Computed values

Within MACE-MPA-0 (machine-learned potential), rhombohedral Ti₂Nb₅ (R3̄m, no. 166) (remark: without LO-TO splitting) is found to have a maximum zone-center phonon frequency (no LO-TO splitting) of 220 cm^-1.
MnFe4Pt2Ni (P2/m) (Pmmm order) was studied in DFT-PBEsol (remark: doubtful: it relaxed to a cell whose proportions differ from the given one's by over 8%), where its total magnetic moment per atom equals 1.03 μB per atom.
Within DFT (r2SCAN), tetragonal V₃WFe₂ (P4/mmm, no. 123) (remark: doubtful) is found to have a total magnetic moment per atom of 0.25 μB per atom.
layered perovskite Sr₂TiO₄ was studied in vdW-DF-cx, where its mean atomic volume equals 13.6 Å³ per atom. As measured, Sr2TiO4 (I4/mmm) has a volume of 13.58 Å³/atom (diffraction).
Within DFT (LDA), trigonal Ca₂BiI (P3m1, no. 156) is found to have a lowest q = 0 optical phonon frequency ν_opt (minus sign if imaginary) of 50.70 cm^-1.
monoclinic ordered Mg₀.₈Hg₀.₂O (C2/m, no. 12) was studied in DFT-PBEsol, where its harmonic average of the effective mass of holes over crystal directions equals 2.370 m₀.
Within r²SCAN+D3(BJ)-ATM, C6H4BClF3AsO2 (C2/c) is found to have a computed lowest direct bandgap of 3.169 eV.
Within DFT (LDA), tetragonal CrAl (P4/nmm, no. 129) is found to have a mean atomic volume of 12.5 Å³ per atom.
Within SevenNet-0 (machine-learned potential), rhombohedral Au₃TeO₃F₃ (R3, no. 146) (remark: doubtful: it relaxed to a cell whose proportions differ from the given one's by over 8%) is found to have a lowest q = 0 optical phonon frequency ν_opt (minus sign if imaginary) of -47.04 cm^-1.
Within LAK, ZrCuAl (Imma) (remark: doubtful: it includes the strain energy of another functional's geometry) is found to have a formation energy from the elements of -0.40 eV/atom.
HfNi6Ge6 (P6/mmm) was studied in MS0 (remark: doubtful: it includes the strain energy of another functional's geometry), where its formation energy from the elements equals -0.39 eV/atom.
InGa3PSb3 (Amm2) (-3% biaxial strain in the (100) plane) was studied in hybrid DFT (HSE06) (remark: doubtful), where its imaginary refractive index (589 nm) equals 0.514.
Within DFT (r2SCAN), tetragonal NbNO₅ (P4/nmm, no. 129) is found to have an effective mass of electrons of 0.81 m₀.
Within DFT (r2SCAN), orthorhombic Ta₂Pt₂GeSi (Pmc2₁, no. 26) (at the lattice parameters of Ta₂Ni₂GeSi) is found to have a ⟨dNN⟩ of 2.377 Å and a mean distance between the platinum site and the 4 closest atoms of 2.366 Å.
trigonal SnPt₃S₄Se₄ (P3m1, no. 156) (at p = 2 GPa) was studied in r²SCAN+D3(BJ), where its mean atomic volume equals 19.9 Å³ per atom.
Within DFT-PBEsol, hexagonal TiPt₃SiGe (P6̄m2, no. 187) is found to have a D(E) averaged from about 0.2 eV below to about 0.2 eV above EF of 0.603 states/eV per atom, a degree of spin polarisation around EF of 10.24 % and a largest single-site spin moment (m_max) of 0.308 μ_B.
Within DFT-PBEsol, orthorhombic ordered Sn₃Te₀.₅Se₀.₅ (Pmm2, no. 25) (+0.8% (010) biaxial strain) is found to have a maximum first-shell Sn–neighbour separation r_max of 3.170 Å and an εzz (z normal to the (010) plane) of -0.193 %.
orthorhombic Co₅Ni₃ (Cmmm, no. 65) ([100] axis strained uniaxially by +2.25%) was studied in PBEsol+DMFT, where its highest long-lived on-site d-electron moment in the paramagnetic (PM) phase equals 1.032 μ_B, its maximum short-time (τ = 0) d-shell moment equals 1.681 μ_B and its quasiparticle mass enhancement equals 2.611.
Pt2CoAl4 (P4/mmm) was studied in PBEsol+SOC, where its D(E) averaged from about 0.2 eV below to about 0.2 eV above EF equals 0.447 states/eV per atom, its largest single-site spin moment (m_max) equals 1.017 μ_B and its highest atom-resolved orbital moment mL in absolute value equals 0.033 μ_B.
rhombohedral Cr₂SnC (R3m, no. 160) was studied in DFT-PBEsol, where its polycrystalline longitudinal sound velocity equals 5.364 km s⁻¹, its transverse elastic wave velocity in the polycrystal equals 2.725 km s⁻¹ and its θD^el equals 391.8 K.
Within DFT (r2SCAN), rhombohedral SrPdBr₆ (R3̄, no. 148) (+2% [11̄00] uniaxial strain, lateral dimensions fixed) is found to have a strain-induced change in total energy of 1.101 meV per atom and a uniaxial tensile stress (negative in compression) of 0.648 GPa.
Mo5Ge3 (I4/mcm) (+1.5% uniaxial strain along [001]) was studied in MS-B86bl, where its D(E) averaged from about 0.4 eV below to about 0.4 eV above EF equals 0.680 states/eV per atom.
tetragonal Co₂PdPt₄ (I4mm, no. 107) was studied in EAM (force field), where its G_VRH equals 68.12 GPa, its E_Hill equals 187.3 GPa, its elastic stiffness constant C11 equals 365.4 GPa, its elastic stiffness constant C12 equals 186.6 GPa, its elastic stiffness constant C13 equals 220.8 GPa and its elastic stiffness constant C33 equals 272.7 GPa.
Within DFT (r2SCAN), orthorhombic Pd₂CuAuZn (Cmcm, no. 63) is found to have a D(E) averaged from about 0.2 eV below to about 0.2 eV above EF of 0.280 states/eV per atom.